DFT results

DD-PBE0 gives Li2CO3 (space group P63/mcm) a computed smallest direct gap of 8.416 eV. Experiment gives Li2CO3 (C2/c) an optical gap of 7.5 eV (roughly, between 7.1 and 7.6 eV by the onset's assumed shape, at 295 K, by reflection electron energy loss spectroscopy). optB88-vdW gives monoclinic ZnCd2C3N6 (space group C2/m) (biaxial ε∥ = +2%, (010) plane) a computed smallest direct gap of 2.263 eV. BEEF-vdW gives ScBrI2 (space group C2/m) a computed smallest direct gap of 1.339 eV. optPBE-vdW gives trigonal ordered W0.75Mo0.25S0.5Se1.5 (space group P3m1) (biaxial ε∥ = +1.5%, (0001) plane) a computed smallest direct gap of 0.483 eV. HSE06 hybrid DFT gives PbCdTe2 (space group P3m1) a computed smallest direct gap of 1.619 eV. WC predicts that tetragonal Rb4OCl2 (space group I4/mmm) has a computed smallest direct gap of 0.695 eV. DFT (PBEsol) gives monoclinic VNO (space group P21/c) a computed smallest direct gap of 0.626 eV. HISS gives Ag2SiS3 (space group Cc) a computed smallest direct gap of 3.158 eV, a shear modulus (Hill average) of 17.27 GPa, a Young's modulus (Hill average) of 47.01 GPa, a Poisson's ratio (Hill average) of 0.361, a longitudinal speed of sound in a polycrystal of 4.243 km/s and a transverse speed of sound in a polycrystal of 1.980 km/s. DD-RSH-CAM gives cubic TiRhBi (space group F-43m) a computed smallest direct gap of 1.603 eV. rMS-RPBEl predicts that tetragonal KBaSeI (space group P4/mmm) has a computed smallest direct gap of 2.795 eV. evGW@r2SCAN gives rhombohedral InGa5Sb6 (space group R3) (biaxial ε∥ = -2%, (0001) plane) a computed smallest direct gap of 0.811 eV. HSE06 hybrid DFT predicts that wurtzite ZnSe (space group P63mc) (uniaxial strain ∥ [11-20]: +1%) has a computed smallest direct gap of 2.426 eV. Experiment gives unstrained ZnSe (wurtzite, P63mc) a band gap of 2.8 eV (0 K, direct). HSE06 hybrid DFT predicts that tetragonal HgSnZn2Te4 (space group I-4) has a computed smallest direct gap of 1.533 eV and a hole mass (harmonic mean over directions) of 0.467 m_e. LDA (VWN) gives hexagonal LuHAt2 (space group P63/mmc) (external pressure of 4 GPa) a computed smallest direct gap of 2.324 eV. r2SCAN+D3(BJ) predicts that h-GaTe (uniaxial strain ∥ [1-100]: +2.4%) has a computed smallest direct gap of 0.939 eV. Experimentally, GaTe (P63/mmc) has a smallest direct gap of 1.45 eV (film, optical transmission). HSE06 hybrid DFT gives pyrite-type MgSe2 (space group Pa-3) a computed smallest direct gap of 2.803 eV.